Simulation summary

Ta4Ru5Zn [#123], neutral hydrogen interstitial (H_i), 40-atom cell by r2SCAN+SOC => density of states within about 0.4 eV of the Fermi energy 0.717 states/eV per atom
Zr5Ti4Ir4(101) [#87], 7.9 Å film by HSE06 (remark: doubtful: it includes the strain energy of another functional's geometry) => specific surface energy 2.0 J/m²
Y4AgIn [#123], palladium atom occupying a silver lattice site (PdAg), 1 in 4 by r2SCAN => density of states within about 0.4 eV of the Fermi energy 1.118 states/eV per atom
In2AlSb3 [#59] by PET-MAD-S 1.6 (machine-learned potential) => formation enthalpy 0.0 eV per atom
α-PbO2-type TiO2(110), 7.0 Å film by HISS => ionization energy 9.3 eV; vs expt.: TiO2 (P42/mnm): ionisation energy 7.67 eV (single crystal, (110) face, UPS work function plus XPS valence-band edge)
WNi7 [#187], palladium atom occupying a nickel lattice site (PdNi) (site 3 of 3), 1 in 21 by HSE06 (remark: doubtful: a missing or small moment may come from starting with too little spin, or none) => ΔE_sub -0.1 eV
MgRh6Si4 [P-6m2] by HSEsol => density of states within about 0.4 eV of the Fermi energy 0.266 states/eV per atom
NaAgGa2Te4 [#82] by r2SCAN0 => volume 32 Å³ per atom
NiAl7 [#225], tin atom occupying an aluminum lattice site (SnAl) (next to 12 Al), 1 in 28 by HSE06 => density of states within about 0.4 eV of the Fermi energy 0.342 states/eV per atom
Ni5Ge(110) [#67], 4.0 Å film by BEEF-vdW (remark: doubtful: it includes the strain energy of another functional's geometry) => specific surface energy 1.6 J/m²
Cd2Nb2O7 [#12] by HSE06 => median optical transition energy E_med 9.056 eV
Mn3Fe4(100) [#12], 8.0 Å film by PBEsol => workfunction 4.2 eV
K2SnBr4 [C2/m], (100) surface, 6.2 Å film by HSE06 => conduction band minimum below the vacuum level 2.0 eV
CoPd2 [Immm] by PET-OMat-S (machine-learned potential) (remark: without LO-TO splitting) => top zone-centre optical mode 210 cm-1
Zr3In2Al [P4/mmm], (110) surface, 8.7 Å film by r2SCAN => average distance from each atom to its closest neighbor 3.010 angstrom, film thickness (nucleus to nucleus) 6.804 angstrom, shortest interatomic distance 2.915 angstrom
LiAuP2(010) [#12], 14.5 Å film by r2SCAN => specific surface energy 0.8 J/m²